According to r2SCAN meta-GGA, tetragonal MgNb2Ni3 intermetallic in P4/mmm ((001) in-plane biaxial strain of -0.8%) has a computed Eg of 0.00 eV.
According to r2SCAN meta-GGA, tetragonal In3NaP2Te2 in P-4m2 ((001) in-plane biaxial strain of -1%) has a computed Eg of 0.72 eV.
In the lab, WSi2 (hexagonal, P6222) shows a band gap of 0.4 eV (film, from temperature dependence of resistivity, resistivity versus temperature). At the HSE06 hybrid DFT level, orthorhombic tungsten silicide (WSi2) in Fmmm shows a computed Eg of 0.00 eV.
According to PBE0-1/3, orthorhombic BiAgFr2Br3Cl3 in Fmm2 has a computed Eg of 3.67 eV.
Experiment gives unstrained TaNO (C2/m) an optical gap of 2.15 eV (roughly, at an unstated temperature). At the vdW-DF-cx level, monoclinic TaNO in C2/m (-4.5% strain along the [001] axis, no transverse cell relaxation) shows a computed Eg of 2.27 eV.
According to evGW@r²SCAN, CuGaSnTe4 in I-4 has a computed Eg of 1.05 eV.
Experimentally, LiO (P63/mmc) has an optical gap of 3.0 eV (powder, 295 K, UV/Vis diffuse reflectance). At the BLYP level, tetragonal lithium oxide (LiO) in P42/mnm shows a computed Eg of 2.97 eV.
At the r²SCANh level, ScAlN2 in R-3m (-2.4% uniaxial strain along [11-20], other dimensions held) shows a computed Eg of 1.77 eV.
Experimentally, TiGe2 (Fddd) has a band gap of 0 eV (metallic, no gap). According to HSE06 hybrid DFT, hexagonal titanium germanide (TiGe2) in P6222 has a computed Eg of 0.00 eV.
In experiments on unstrained Sr2TiO4 (Ruddlesden-Popper n=1 layered perovskite, tetragonal, I4/mmm), the band gap is 3.33 eV (powder, UV-Vis diffuse reflectance). According to HSE06 hybrid DFT, Ruddlesden-Popper Sr2TiO4 in I4/mmm (+0.5% biaxial strain in the (110) plane) has a computed Eg of 3.54 eV.
At the HSE06 hybrid DFT level, rhombohedral BaAsH in R3m shows a computed Eg of 1.33 eV.
At the GW (G0W0@HSE06) level, trigonal Ge3Si in P3m1 ((0001) in-plane biaxial strain of -1%) shows a computed Eg of 0.90 eV.
According to PBEsol+DMFT, triclinic magnesium beryllium copper fluoride (MgBeCu2F8) in P-1 has a computed Eg of 6.17 eV.
According to B1WC, rhombohedral magnesium cadmium sulfide (MgCd4S5) in R3m has a computed Eg of 2.27 eV.
At the DFT (PBEsol) level, tetragonal strontium aluminum niobium oxide (Sr2AlNbO6) in I4/m shows a computed Eg of 3.09 eV.
According to DFT-LDA, cubic Mn2FeGa intermetallic in F-43m ((001) in-plane biaxial strain of -1%) (remark: doubtful) has a computed Eg of 0.00 eV.